Task: estimate the LDA result for an atomically thin sheet of WS2 (remark: doubtful).
Answer: mean electron effective mass 0.31 electron masses

Q: What does MACE-MPA-0 (machine-learned potential) give for wurtzite CdTe (hexagonal wurtzite as starting point)?
A: The shear modulus (Hill average) is 11.72 GPa, the Young's modulus (Hill average) is 31.44 GPa, the elastic constant C11 is 49.78 GPa, the elastic constant C12 is 28.60 GPa, the elastic constant C13 is 20.29 GPa and the elastic constant C33 is 60.01 GPa.
In experiments on CdTe (F-43m), the shear modulus is 14.2 GPa. In experiments on CdTe (cubic, F-43m), the Young's modulus is 36.52 GPa.

Q: What does r²SCAN give for B2 AlSb (remark: doubtful)?
A: The mean Fermi velocity is 13.99 10⁵ m/s.

Task: estimate the PBEsol result for GdCuInO4 (space group I4mm) (at 2 GPa) (remark: doubtful).
Answer: density of states within about 0.2 eV of the Fermi level 0.106 states/eV per atom and spin polarisation near the Fermi level 5.17 %

Q: What does PET-OMat-S+D3(BJ) (machine-learned potential) give for Ga2Sb2S3Te3 (space group Cm)?
A: The volume is 27.2 Å³ per atom.

Q: What does HSE06@PBE give for Ta2O5 (space group Cmmm) (+1% strain applied along the [010] axis)?
A: The computed band gap is 3.98 eV.
In the lab, unstrained Ta2O5 (Amm2) shows a band gap of 4.0 eV (powder, diffuse reflectance).

Task: estimate the PBEsol result for FeSi-type RuSi (space group P213) (+1.2% biaxial strain in the (001) plane).
Answer: density 8.214 g/cm³, mean distance to the nearest neighbour 2.386 Å, shortest distance from Ru to its first shell of neighbours 2.386 Å, longest distance from Ru to its first shell of neighbours 2.893 Å and strain normal to the (001) plane -1.202 %
When unstrained RuSi (cubic, T^4, P213) is measured, the density is 8.3 g/cm³.

Q: What does revPBE give for AgVLu (space group Fmm2) (lattice parameters set to LuVCd values)?
A: The density of states within about 0.4 eV of the Fermi level is 0.919 states/eV per atom and the largest spin moment on one atom is 2.720 μB.

Task: estimate the PBE+D3(BJ) result for WTaSe4 (space group P-6m2) (+1% strain applied along the [11-20] axis).
Answer: volume 20.7 Å³ per atom

Task: estimate the PBE result for InAgSTe (space group C2) (I212121-ordered).
Answer: lattice constant a 8.828 Å, lattice constant b 12.22 Å, lattice constant c 6.153 Å, density 5.332 g/cm³ and mean distance to the nearest neighbour 2.630 Å

Task: estimate the PBE result for Ni3CoSiGe3 (space group Pm) (shear strain of +4.5% between the [100] and [010] directions).
Answer: density of states within about 0.2 eV of the Fermi level 0.329 states/eV per atom, energy relative to the unstrained cell 10.29 meV/atom and shear stress 5.486 GPa

Task: estimate the PBE result for bcc Mo.
Answer: volume 15.7 Å³ per atom
As measured, Mo (Im-3m) has a volume of 15.57 Å³/atom (diffraction).

Q: What does PBEsol give for Na2MnF4 (space group I4/mmm)?
A: The largest spin moment on one atom is 4.464 μB.

Q: What does PBEsol give for chalcopyrite InLiTe2?
A: The hole mass (harmonic mean over directions) is 0.336 m_e.

Q: What does GLLB-SC give for WMo3S8 (space group P-6m2)?
A: The mean electron effective mass is 0.60 electron masses.

Q: What does PBE give for rocksalt SnS (space group Fm-3m)?
A: The longitudinal speed of sound in a polycrystal is 4.438 km/s, the transverse speed of sound in a polycrystal is 2.572 km/s and the elastic Debye temperature is 289.5 K.
In the lab, SnS (Pnma) shows a longitudinal speed of sound of 3715 m/s (ultrasonic pulse echo) and a transverse speed of sound of 1701 m/s (ultrasonic pulse echo). In the lab, SnS (orthorhombic, Pnma) shows a Debye temperature of 270 K (80 K).

Task: estimate the PET-MAD-S 1.6 (machine-learned potential) result for In2GaAlN4 (space group P3m1).
Answer: elastic constant C44 62.66 GPa

Task: estimate the LDA result for CrHf2N3 (space group P-6m2) (external pressure of 4 GPa).
Answer: lattice constant a 2.902 Å, lattice constant c 8.270 Å, density 12.42 g/cm³, mean distance to the nearest neighbour 2.137 Å and mean distance from the Hf site to its 6 nearest neighbours 2.228 Å

Task: estimate the PW91 result for NbOS (space group Cmmm) (remark: doubtful: it includes the strain energy of another functional's geometry).
Answer: formation energy -1.71 eV per atom

Q: What does PBE give for MnNbB2 (space group Amm2) (ferromagnetic configuration)?
A: The net magnetic moment is 0.46 μB per atom.

Task: estimate the PBEsol result for In2PAs (space group Cm) (+1.6% isotropic strain within the (001) plane).
Answer: energy relative to the unstrained cell 5.033 meV/atom and mean in-plane stress, positive in tension 1.886 GPa

Q: What does PBEsol give for W7TaN8 (space group Fmm2) (lattice parameters set to TaNb7N8 values)?
A: The density of states within about 0.4 eV of the Fermi level is 0.502 states/eV per atom.

Task: estimate the PBE+D4 result for hcp Ag (space group P63/mmc).
Answer: volume 17.0 Å³ per atom
Experimentally, Ag (P63/mmc) has a volume of 17.81 Å³/atom (diffraction).

Q: What does PET-OMAD-S (machine-learned potential) give for Mo4TiZrN6 (space group P-3m1)?
A: The lowest optical phonon at the zone centre (negative if imaginary) is 96.58 cm⁻¹.

Q: What does r²SCAN give for VCoAsP (space group P3m1) (external pressure of 1.5 GPa)?
A: The volume is 13.4 Å³ per atom.

Q: What does PBE+D3 give for Sb2Se2Te (space group R-3m) (+3% isotropic strain within the (0001) plane)?
A: The energy relative to the unstrained cell is 12.35 meV/atom and the mean in-plane stress, positive in tension is 2.119 GPa.

Q: What does MACE-MPA-0 (machine-learned potential) give for Nb2TaVN4 (space group R-3m)?
A: The elastic constant C44 is 99.57 GPa.

Q: What does MACE-MPA-0 (machine-learned potential) give for B1 AlN (remark: without LO-TO splitting)?
A: The highest zone-center phonon frequency is 412 cm⁻¹.
Experiment gives AlN (F-43m) a highest zone-centre phonon of 646 cm⁻¹ (film, infrared spectroscopic ellipsometry).

Q: What does PBE+D3(BJ) give for 6H-SiC (space group P63mc)?
A: The computed band gap is 2.06 eV.
Measurements on it find a band gap of 3.02 eV (6H, indirect).

Q: What does PBEsol give for cubic ZrO2?
A: The computed band gap is 3.24 eV.
Experimentally, ZrO2 (Fm-3m) has a band gap of 5.8 eV (cubic fluorite, indirect).

Task: estimate the optB88-vdW result for NbZr2CN2 (space group Imm2).
Answer: density of states within about 0.2 eV of the Fermi level 0.342 states/eV per atom

Task: estimate the LDA result for L10 FeNi (space group P4/mmm).
Answer: net magnetic moment 1.59 μB per atom
In experiments on FeNi (alloy, Fm-3m), the saturation moment per atom is 1.64 μB (magnetic induction).